Simulation summary

LiCuThS3 in Cmcm was studied in DFT (r2SCAN), where its volume per atom equals 21.4 Å³/atom.
Ru2Pt3 in R-3m was studied in DFT (r2SCAN), where its plasma frequency ω_p equals 7.57 eV, its v_F,rms equals 5.65 ×10⁵ m/s, its λ × ρ_0 equals 5.21 ×10⁻¹⁶ Ω m², its smallest principal plasma frequency equals 4.75 eV, its largest principal value of ω_p equals 8.65 eV and its ρλ product along the best axis equals 4.07 ×10⁻¹⁶ Ω m².
Within r²SCAN+U, Mn2O3 (manganese oxide) in C2/c is found to have a hole mass m_h at 13 degrees from [10−1] of 3.9 m₀, an effective mass of holes in the b direction of 4.0 m₀ and a hole mass m_h at 14 degrees from [101] of 12 m₀.
Ca3Mg7Ag4 in C2/m was studied in DFT (r2SCAN), where its heat of formation equals -0.20 eV per atom.
Within DFT (r2SCAN), intermetallic V7Fe in I4/mmm is found to have a B_0 of 157 GPa.
Within DFT (r2SCAN), orthorhombic CuSe2 (remark: metallic, and in good metals electrons carry most of the heat) is found to have a Wiedemann–Franz estimate of κ_e at T = 300 K of 28 W/(m K), a K/G of 2.68, a longitudinal sound velocity v_L of 4.17 km s⁻¹, a v_t of 2.08 km s⁻¹, an average elastic wave velocity v_m of 2.34 km s⁻¹, a Debye temperature of 258 K and a theoretical minimum κ_L of 0.64 W/(m K). As measured, CuSe2 (Pa-3) has a Debye temperature of 250 K (calorimetric, low-temperature specific heat).
Within DFT (r2SCAN), intermetallic IrPt4 in R-3m is found to have an average Bader volume of Ir of 14.6 Å3 and an average Bader volume of Pt of 15.2 Å3.
Within r²SCAN shifted to the HSE06 gap, Sr2CuInO3S in P4/nmm is found to have a refractive index in the long-wavelength limit of 2.16, an ε_∞ of 4.66, a real part of the complex refractive index at 589 nm of 2.30, a long-wavelength refractive-index anisotropy of 0.024, an optical anisotropy Δn (589 nm) of 0.055 and a direct absorption edge (α = 1 μm⁻¹) of 2.13 eV.
intermetallic Th6Cd7 in Pbam was studied in DFT (r2SCAN), where its volume-normalised absorption cross-section of a small spherical particle in water over 400–700 nm equals 13 μm²/μm³ and its volume-normalised absorption cross-section of a small spherical particle in water over 700–1350 nm equals 2.7 μm²/μm³.
Within DFT (r2SCAN), LaMoRuP2 in I-4m2 is found to have a volume per atom of 18.2 Å³/atom.
Within DFT (r2SCAN), CsTm(SeO3)Cl2 in P21/c is found to have a volume per atom of 24.7 Å³/atom. Experiment gives it a volume of 24.56 Å³/atom (diffraction).
Within r²SCAN+rVV10 shifted to the HSE06 gap, Cs6SI2Br2 in C2/m is found to have an index of refraction along b at a wavelength of 589 nm of 1.69, a refractive index for 589 nm light polarised at an angle of 52° to the a-axis of 1.70 and a RI at 589 nm (33° from the c axis) of 1.73.